Calculated properties

Task: estimate the rVV10 result for WOI₄ (space group I4/m, No. 87).
Answer: frequency of the lowest Γ-point optical mode (negative values denote imaginary frequencies) 50.66 cm-1

Task: estimate the DFT-LDA result for TaNbSi₂C₄ (space group P3m1, No. 156) (-3% biaxial strain in the (10-10) plane).
Answer: total energy per atom referenced to zero strain 30.85 meV per atom and direction-averaged in-plane stress σ_ip (positive for tension) -14.33 GPa

Task: estimate the PET-MAD-S 1.6 (machine-learned potential) result for orthorhombic Ga2Se3 (space group Imm2).
Answer: atomic volume 25.3 Å^3/atom
As measured, Ga2Se3 (Cc) has a volume of 24.56 Å³/atom (diffraction).

Q: What does GGA-PBEsol give for BaCaBiTaO6 (space group Cm)?
A: The directional harmonic mean hole mass ⟨1/m_h*⟩⁻¹ is 0.594 m0.

Q: What does MACE-MPA-0 (machine-learned potential) give for BaGe₂ (space group P3̄m1, No. 164)?
A: The frequency of the lowest Γ-point optical mode (negative values denote imaginary frequencies) is 102.9 cm-1.

Task: estimate the GGA-PBEsol result for ZrSn₃O₈ (space group I4̄2m, No. 121).
Answer: atomic volume 11.4 Å^3/atom

Q: What does HSE06+D3(BJ) give for Cu₂S (space group C2/m, No. 12)?
A: The computed band gap E_g is 0.80 eV.
Experimentally, Cu2S (P21/c) has a band gap of 1.2 eV (indirect).

Q: What does rVV10 give for CuSeO₃ (space group P1̄, No. 2) (remark: not the ground state)?
A: The atomic volume is 14.3 Å^3/atom.
Experimentally, CuSeO3 (P21/c) has a volume of 13.36 Å³/atom (diffraction).

Q: What does GGA-PBEsol give for BaLaHf2O5 (space group P4/mmm) (remark: doubtful)?
A: The λ_ep is 0.431.

Q: What does r²SCAN give for Cs₂AgTaSe₄ (space group Fddd, No. 70) (+2% uniaxial strain along [010], other dimensions held)?
A: The total energy per atom referenced to zero strain is 0.900 meV per atom and the applied uniaxial stress (σ > 0 for tension) is 0.393 GPa.

Q: What does r²SCAN give for Ba2WO4 (space group I4/mmm)?
A: The formation energy from the elements is -2.64 eV per atom.

Task: estimate the DD-r2SCANH+SOC result for BaLuO₆I (space group P312, No. 149) (+3% biaxial strain in the (0001) plane, other dimensions held).
Answer: computed minimum direct band gap 5.684 eV

Task: estimate the vdW-DF2 result for hcp Al (space group P63/mmc) (+0.8% uniaxial strain along [0001]).
Answer: DOS near E_F (about ±0.2 eV) 0.428 states/eV per atom, mean carrier speed at the Fermi energy 15.33 10⁵ m/s, total energy per atom referenced to zero strain 0.170 meV per atom and applied uniaxial stress (σ > 0 for tension) 0.513 GPa

Task: estimate the AM05 result for SrCu₃Zn₂ (space group P6/mmm, No. 191).
Answer: DOS near E_F (about ±0.2 eV) 0.346 states/eV per atom

Q: What does PET-OMAD-S (machine-learned potential) give for CdHg₃STe₃ (space group Amm2, No. 38) (remark: without LO-TO splitting)?
A: The highest Γ-point phonon frequency is 219 cm-1.

Task: estimate the HISS result for LiFe2Si (space group Fm-3m).
Answer: computed band gap E_g 0.00 eV